DFT results

Q: What does rVV10 give for V₂Se₅ (space group Pmmn)?
A: The volume is 29 Å³/atom.

Task: estimate the LDA result for ReO3-type tungsten(VI) oxide (external pressure of 20 GPa).
Answer: volume 13 Å³/atom
As measured, WO3 (P21/c) at ambient pressure has a volume of 13.22 Å³/atom (diffraction).

Task: estimate the r²SCAN result for CaPbSeO₆ (space group P312) (remark: doubtful).
Answer: hole effective mass mh* harmonically averaged over directions 4.553 m_e

Q: What does r²SCAN give for MgIn₂HfO₆ (space group R3̄) (using the MgLa₂HfO₆ cell parameters)?
A: The isotropic shear modulus μ (Hill approximation) is 57.40 GPa, the Young's modulus (Voigt–Reuss–Hill average) is 144.1 GPa, the elastic stiffness constant C11 is 206.6 GPa, the elastic stiffness constant C12 is 84.60 GPa and the elastic stiffness constant C13 is 39.72 GPa.

Q: What does GW (G₀W₀@r²SCAN) give for Cd₅SnSTeSe₄ (space group Cm) (using the Pb₅SnSTeSe₄ cell parameters)?
A: The computed direct gap Eg,dir is 1.656 eV.

Task: estimate the HSE12 result for Fe₂Sb₃ (space group R3̄c).
Answer: computed energy band gap 0.0 eV

Q: What does r²SCAN give for TlRhSe₂ (space group R3̄m)?
A: The elastic stiffness constant C13 is 43.85 GPa, the elastic stiffness constant C33 is 65.26 GPa, the elastic stiffness constant C44 is 19.92 GPa, the Hill-averaged Poisson ratio is 0.332, the polycrystalline longitudinal sound velocity is 3.271 km/s and the polycrystalline transverse sound velocity is 1.639 km/s.

Task: estimate the rev-vdW-DF2 result for TiW₂S₈ (space group P3̄m1) (remark: doubtful: the gap is so narrow that the bands may be inverted).
Answer: electron effective mass 1.13 m_e

Q: What does GGA-PBEsol give for Mn3Sn2Se2 (space group R-3m)?
A: The E_form is -0.3 eV per atom.

Task: estimate the LDA result for NbW₄Si₃C₈ (space group P3m1) (remark: doubtful: it includes the strain energy of another functional's geometry).
Answer: E_form 0.3 eV per atom

Q: What does LDA give for disilicon tritelluride (space group P3̄1m) (+2.25% [11̄00]/[112̄0] shear strain)?
A: The average DOS within approximately ±0.2 eV of the Fermi level is 0.372 states/eV per atom.

Q: What does MS0 give for Au₅Al (space group P4/mmm) (under biaxial strain of +1.6% in the (001) plane, other dimensions fixed)?
A: The computed energy band gap is 0.0 eV.

Task: estimate the LDA result for Sc₂IrZn (space group Fm3̄m).
Answer: volume 16 Å³/atom

Q: What does r²SCAN give for WV₃O₈ (space group Cmmm) (biaxial ε∥ = +2%, (001) plane)?
A: The unit-cell edge length a is 6.604 Å, the unit-cell parameter b is 6.698 Å, the length of lattice vector c is 5.762 Å, the density is 6.055 g/cm^3, the average nearest-neighbor distance ⟨dNN⟩ is 1.935 Å and the distance from tungsten to the closest atom in its first coordination shell is 1.933 Å.

Task: estimate the r²SCAN result for CaVF₅ (space group Immm) (remark: not the ground state).
Answer: total magnetic moment per atom 0.0 μ_B/atom

Task: estimate the r²SCAN result for Cu₄ZnCdGe₂S₂Se₆ (space group Cm) (external pressure of 1.5 GPa).
Answer: volume 21 Å³/atom

Task: estimate the HSE result for In4SrAs2 (space group R-3m) (on the lattice of Li4SrAs2).
Answer: computed energy band gap 0.0 eV

Task: estimate the GGA-PBEsol result for ZnZrF6 (space group R-3m) (on the lattice of CdZrF6).
Answer: computed energy band gap 6.0 eV

Q: What does GGA-PBEsol give for TiIn₃C₃ (space group P6₃/mmc)?
A: The average DOS within approximately ±0.4 eV of the Fermi level is 0.472 states/eV per atom, the isotropic shear modulus μ (Hill approximation) is 36.94 GPa, the Young's modulus (Voigt–Reuss–Hill average) is 99.53 GPa, the elastic stiffness constant C11 is 226.8 GPa, the elastic stiffness constant C12 is 135.4 GPa and the elastic stiffness constant C13 is 71.09 GPa.

Q: What does HSE give for Sc2FeCo3 (space group R-3m) (+1.6% biaxial strain in the (0001) plane, other dimensions held)?
A: The computed energy band gap is 0.0 eV.

Task: estimate the SevenNet-0 (machine-learned potential) result for Ba₂Y₂O₅ (space group P4/mmm).
Answer: elastic stiffness constant C44 35.80 GPa and Hill-averaged Poisson ratio 0.379

Q: What does GGA-PBEsol give for Rh₄Pt₆NiRu (space group P1̄)?
A: The average DOS within approximately ±0.4 eV of the Fermi level is 1.467 states/eV per atom, the spin polarisation near the Fermi level is -1.28 % and the maximum atom-resolved spin moment is 0.361 μB.

Q: What does r²SCAN give for Mn₄HgGaC₂ (space group P6̄m2) ((112̄0)-layered antiferromagnetic order)?
A: The total magnetic moment per atom is 0.0 μ_B/atom.

Q: What does r²SCAN give for half-Heusler ZrPtPb?
A: The hole effective mass mh* harmonically averaged over directions is 0.316 m_e, the isotropic shear modulus μ (Hill approximation) is 58.42 GPa, the Young's modulus (Voigt–Reuss–Hill average) is 153.0 GPa, the elastic stiffness constant C11 is 202.4 GPa, the elastic stiffness constant C12 is 99.84 GPa and the elastic stiffness constant C44 is 63.73 GPa.

Q: What does r²SCAN give for NbTi4N5 (space group I4/mmm)?
A: The elastic stiffness constant C33 is 637.2 GPa, the elastic stiffness constant C44 is 156.7 GPa, the Hill-averaged Poisson ratio is 0.241, the polycrystalline longitudinal sound velocity is 9.578 km/s, the polycrystalline transverse sound velocity is 5.593 km/s and the θD^el is 864.0 K.

Task: estimate the AM05 result for Cu₂BiSbS₂F₄ (space group Amm2).
Answer: computed direct gap Eg,dir 2.057 eV

Q: What does r²SCAN give for silicon dioxide (space group P6₂22) ([0001] axis strained by +1.6%, remaining dimensions unchanged)?
A: The electron effective mass is 0.52 m_e.
Measurements on SiO2 (amorphous) find an electron mass of 0.5 m_e (film, tunnelling effective mass, thermally grown thin oxide, Fowler-Nordheim tunnelling).

Q: What does HSE06+D3(BJ) give for Ca6SO2Cl6 (space group P-31m)?
A: The bulk elastic modulus is 33 GPa.

Q: What does rev-vdW-DF2 give for TiPt₂Al (space group P4/mmm) (biaxial ε∥ = -1%, (001) plane)?
A: The volume is 15 Å³/atom.

Task: estimate the N12-SX result for Rb₂Si₂Se₅ (space group C2/c) (biaxial ε∥ = -3.6%, (001) plane).
Answer: computed energy band gap 3.5 eV

Q: What does HSE06+D3(BJ) give for NbHf₂Te₃SSe₂ (space group Cm)?
A: The volume is 24 Å³/atom.

Task: estimate the HISS result for NiPd4In (space group Cmmm) (at 3 GPa) (remark: doubtful: it relaxed to a cell whose proportions differ from the given one's by over 8%).
Answer: volume 15 Å³/atom